DFT (LDA) predicts that PbZnSe2 in Pmmn has a theoretical energy band gap of 0.00 eV.
DFT-HSE06 gives BaMoS4 in I41/a a ρ of 3.494 g/cm^3, an average distance from each atom to its closest neighbor of 2.352 Å, an a-axis lattice constant of 6.456 Å, a length of lattice vector c of 16.49 Å and a d_avg (S site to first-shell neighbours) of 2.174 Å.
DFT-r2SCAN gives alpha-PbO2-type SnO2 in Pbcn a median energy of optical transitions of 9.633 eV.
PBEsol+SOC gives cubic CuNi in No. 221 a density of states N(E) averaged over approximately E_F ± 0.2 eV of 1.652 states/eV per atom, a highest spin magnetic moment among all atomic sites of 0.158 Bohr magnetons and a maximum absolute local orbital moment of 0.022 Bohr magnetons.
DFT-PBEsol predicts that tetragonal BiAlCo2Ta2 in No. 122 has a formation energy from the elements of -0.20 eV per atom.
MACE-MPA-0 (machine-learned potential) gives triclinic Zn3Mg2Te2O3 in No. 1 a lowest Γ-point phonon frequency excluding acoustic modes (imaginary reported as negative) of 73.19 cm⁻¹.
DFT-r2SCAN gives orthorhombic Cu4AuRh in No. 47 (+3% biaxial strain parallel to (001), zero out-of-plane strain) a density of states N(E) averaged over approximately E_F ± 0.2 eV of 0.722 states/eV per atom and an average in-plane stress (σ_xx + σ_yy)/2 (tensile > 0) of 9.043 GPa.
DFT-HSE06 gives cubic Li5La in No. 216 a formation energy from the elements of 0.06 eV per atom.
DFT-r2SCAN predicts that CrB-type niobium monoboride in No. 63 (ε_[100] = -1%, uniaxial) has a density of states N(E) averaged over approximately E_F ± 0.2 eV of 0.229 states/eV per atom, a mean magnitude of the group velocity on the Fermi surface of 6.232 10⁵ m/s, a ΔE vs. the undeformed cell of 1.546 meV atom⁻¹ and an axial stress under uniaxial loading (tensile positive) of -4.434 GPa.
DFT-r2SCAN predicts that monoclinic PbZn2Ba2 in No. 15 has an average Pb-site bond length (4 nearest neighbors) of 3.111 Å.
DFT (LDA) gives Ga6P2BiSb3 in P3m1 a formation energy from the elements of -0.11 eV per atom.
DFT-HSE06 gives TaZn2 in Fd-3m a formation energy from the elements of -0.10 eV per atom.
DFT-PBEsol gives monoclinic PdTe5 in No. 12 an atomic volume of 27.5 Å³ per atom.
DFT-PBEsol predicts that tetragonal InCuPd2 in No. 123 has a density of states N(E) averaged over approximately E_F ± 0.2 eV of 0.210 states/eV per atom.
DFT-r2SCAN predicts that orthorhombic AlIn4P2Sb3 in No. 44 has a ρ of 5.072 g/cm^3, an average distance from each atom to its closest neighbor of 2.661 Å, an a-axis lattice constant of 4.384 Å, a unit-cell edge length b of 4.414 Å, a length of lattice vector c of 30.91 Å and an average P-site bond length (4 nearest neighbors) of 2.577 Å.
DFT (LDA) predicts that monoclinic Pd2CoMn in No. 12 has an atomic volume of 12.9 Å³ per atom.
DFT-PBEsol gives rhombohedral Ni2ZrSrSb2 in No. 160 a formation energy from the elements of -0.71 eV per atom.
DFT-r2SCAN gives hexagonal Mn6BGe2 in No. 189 (ε_[11-20] = +1%, uniaxial) a density of states N(E) averaged over approximately E_F ± 0.2 eV of 0.475 states/eV per atom, a spin polarization around the Fermi energy of -38.75 %, a highest spin magnetic moment among all atomic sites of 3.381 Bohr magnetons, a ΔE vs. the undeformed cell of 0.748 meV atom⁻¹ and an axial stress under uniaxial loading (tensile positive) of 1.925 GPa.
PET-OMat-S (machine-learned potential) predicts that orthorhombic Pb3Cd2S3Se2 in No. 44 (remark: without LO-TO splitting) has a highest-frequency Γ mode without LO–TO splitting of 227 cm⁻¹.
MACE-MPA-0 (machine-learned potential) gives MoTlF6 in Fm-3m an atomic volume of 29.3 Å³ per atom.
DD-r²SCANH predicts that magnesium metagermanate ilmenite (+1% [0001] uniaxial strain, lateral dimensions fixed) has a theoretical energy band gap of 7.46 eV. As measured, unstrained MgGeO3 (Pbca) has an optical gap of 5.68 eV (polycrystal, 295 K, diffuse reflectance).
DFT-PBEsol gives trigonal trisodium hexafluorochromate (Na3CrF6) in No. 163 (remark: without LO-TO splitting) a highest-frequency Γ mode without LO–TO splitting of 596 cm⁻¹.
DFT-r2SCAN gives Cd2Sn2AsSb3 in C2 an atomic volume of 33.2 Å³ per atom.
DFT-PBEsol gives tetragonal GaNi2Ti in No. 123 (+1.6% biaxial strain parallel to (001), zero out-of-plane strain) a theoretical energy band gap of 0.00 eV.